{"formula": "orthorhombic germanium(IV) oxide (GeO₂)", "sg": "Ima2", "case": "uniaxial strain ε = -2% along [100]", "xc": "DFT (PBEsol)", "ε(0)": 4.4, "measured": "unstrained GeO2 (P42/mnm): static permittivity 14.5 (single crystal, in the basal plane, infrared reflectance)"}
{"formula": "Na2CuGaF6", "sg": "C2/m", "xc": "DFT (r2SCAN)", "ε(0)": 5.0}
{"formula": "monoclinic OsRbCsO₂F₄", "sg": "Cm", "case": "under biaxial strain of +1.5% in the (001) plane", "xc": "DFT (PBEsol)", "remark": "doubtful", "ε(0)": 10.7}
{"formula": "orthorhombic ordered Rb₀.₅Li₀.₅Br", "sg": "Immm", "case": "under 3 GPa pressure", "xc": "DFT (r2SCAN)", "ε(0)": 5.2}
{"formula": "orthorhombic Ag₂MgSiS₄", "sg": "Pmn2₁", "xc": "DFT (r2SCAN)", "ε(0)": 7.6}
{"formula": "trigonal yttrium monoaluminate (YAlO₃)", "sg": "P3m1", "xc": "GAM", "ε(0)": 11.2, "measured": "YAlO3 (phase not stated): static permittivity 16 (77 K, at 10 GHz)"}
{"formula": "trigonal GaY₂Sc₃N₆", "sg": "P3m1", "case": "at the lattice parameters of Sc₃In₂GaN₆", "xc": "DFT (r2SCAN)", "ε(0)": 12.0}
{"formula": "rhombohedral PbSnAlLiO₆", "sg": "R3", "xc": "DFT (PBEsol)", "ε(0)": 13.9}
{"formula": "tetragonal ordered Cs₀.₅Li₀.₅I", "sg": "P4/nmm", "case": "uniaxial strain ε = +1.5% along [001]", "xc": "DFT (PBEsol)", "ε(0)": 8.3}
{"formula": "cubic LaAlO3", "sg": "Pm-3m", "xc": "r²SCAN+D3(BJ)-ATM", "ε(0)": 30.6, "measured": "LaAlO3 (phase not stated): static permittivity 25 (approximate)"}
{"formula": "rhombohedral IrLaH₆", "sg": "R-3m", "case": "under biaxial strain of +2.4% in the (11-20) plane", "xc": "DFT (r2SCAN)", "ε(0)": 32.1}
{"formula": "monoclinic NbYS₄", "sg": "P2/c", "xc": "DFT (PBEsol)", "remark": "doubtful", "ε(0)": 26.3}